Simulation summary

With GFN1-xTB (tight binding), we obtain for orthorhombic hafnium titanium oxide HfTi₃O₈ in Cmmm, #65 (uniaxial ε_[100] = +2%, ε_⊥ = 0) a reciprocal of the direction-averaged inverse hole effective mass of 0.827 m_0, an E_strain of 3.141 meV atom⁻¹ and an applied uniaxial stress (σ > 0 for tension) of 5.110 GPa. With non-SCC DFTB (tight binding), we obtain for 4H-SiC (+0.75% isotropic strain within the (0001) plane) (remark: without LO-TO splitting) a highest Γ-point phonon frequency of 787 cm⁻¹. In experiments on unstrained SiC (3C (zinc blende), F-43m), the highest zone-centre phonon is 797.5 cm⁻¹ (292 K, FTIR reflectance). Calculations on trigonal In₆PAs₄Sb in P3m1, #156 (+2.4% strain applied along the [0001] axis) with PET-OMat-S (machine-learned potential) yield an E_strain of 4.088 meV atom⁻¹ and an applied uniaxial stress (σ > 0 for tension) of 1.825 GPa. With DFT (PBEsol), we obtain for monoclinic BaPO₃ in P2₁/c, #14 (+3% strain applied along the [100] axis) a largest Ba–ligand distance in the first coordination shell of 2.972 angstrom and an avg. transverse strain ε_T of -0.978 %. With HSE06 hybrid DFT, we obtain for a 2D slab of titanium chloride TiCl₃ a maximum site-projected spin moment of 0.892 Bohr magnetons. With DFT (PBEsol), we obtain for CuSnAl in Fmmm a crystallographic density D_x of 6.651 g/cm³, a mean distance to the closest neighbouring atom of 2.675 angstrom, a lattice parameter a of 5.213 angstrom, a b-axis lattice constant of 8.939 angstrom, a cell parameter along the c axis of 8.969 angstrom and a ⟨d_NN⟩ (Sn site, 15-fold coordination) of 3.101 angstrom. Calculations on monoclinic sodium chromium oxide NaCrO₂ in C2/m, #12 (under 8 GPa) with MACE-MPA-0 (machine-learned potential) (remark: doubtful) yield a volume of 10.3 Å³ per atom. Calculations on hexagonal scandium indium gallium oxide ScIn₂GaO₆ in P6̄m2, #187 with r2SCAN meta-GGA yield a lowest zone-center optical phonon frequency (negative if imaginary) of 80.41 cm⁻¹. With DFT (PBEsol), we obtain for tetragonal Sb in I4₁/amd, #141 a crystallographic density D_x of 7.162 g/cm³, a mean distance to the closest neighbouring atom of 3.083 angstrom, a lattice parameter a of 5.957 angstrom, a cell parameter along the c axis of 3.182 angstrom and a ⟨d_NN⟩ (Sb site, 6-fold coordination) of 3.116 angstrom. In experiments on Sb (R-3m), the density is 6.7 g/cm³ (cast). With PET-OMAD-S (machine-learned potential), we obtain for hexagonal Nb₄C₃Hf in P6₃/mmc, #194 (-1.5% isotropic strain within the (0001) plane) an E_strain of 6.971 meV atom⁻¹ and an average in-plane stress (tensile positive) of -5.588 GPa. With HSE06@PBE, we obtain for stishovite (SiO2) in P42/mnm a computed band gap of 7.51 eV. Measurements on it find an optical gap of 8.75 eV (single crystal, 290 K, optical absorption threshold). Calculations on orthorhombic InB₃N₄ in Pmm2, #25 with DFT-LDA (remark: doubtful: it includes the strain energy of another functional's geometry) yield a heat of formation of -0.34 eV/atom. With DFT-LDA, we obtain for Pd2Te2SeS in P3m1 (P3m1 order with 38% unlike pairs) a heat of formation of -0.37 eV/atom. Calculations on a sheet of Re3S4Se2 (on the lattice of W3S4Se2) with DFT (PBE) yield a DOS within ~0.2 eV of E_F of 0.336 states/eV per atom. With MACE-MPA-0 (machine-learned potential), we obtain for rhombohedral Re₄As₆S₃ in R3m, #160 (-2% strain applied along the [112̄0] axis) an E_strain of 3.142 meV atom⁻¹ and an applied uniaxial stress (σ > 0 for tension) of -2.610 GPa. With WC, we obtain for spinel MgCr₂S₄ (under 5 GPa) a maximum site-projected spin moment of 2.711 Bohr magnetons. Calculations on BaAl2SnO6 in R32 (at 4 GPa) with SevenNet-l3i5 (machine-learned potential) yield a volume of 11.1 Å³ per atom. Calculations on a 2D slab of NiSbS₃ with MS2 (remark: doubtful: a missing or small moment may come from starting with too little spin, or none) yield an electron affinity of 4.67 eV. Calculations on a sheet of SnS2 (+1.5% biaxial strain in its plane) with rSCAN yield an electron affinity of 5.29 eV. With r2SCAN meta-GGA, we obtain for monoclinic Li₄Cl₃Br in C2/m, #12 (-2.4% isotropic strain within the (010) plane) an effective mass of electrons of 0.44 m_0. With DFT (PBEsol), we obtain for tetragonal Mg₄S₂TeSe in P4̄m2, #115 a volume of 25.8 Å³ per atom. With PBE+D3(BJ), we obtain for romarchite (SnO) (-1.6% isotropic strain within the (001) plane) a volume of 17.1 Å³ per atom. In experiments on unstrained SnO (P4/nmm), the volume is 18.13 Å³/atom (296 K, diffraction). Calculations on tetragonal strontium zirconium hafnium oxide Sr₂ZrHfO₆ in P4mm, #99 with vdW-DF-C09 (remark: doubtful: it includes the strain energy of another functional's geometry) yield a heat of formation of -3.66 eV/atom. With PBE+D3(BJ), we obtain for Ca3SiGe5 in R3 a DOS within ~0.2 eV of E_F of 0.127 states/eV per atom.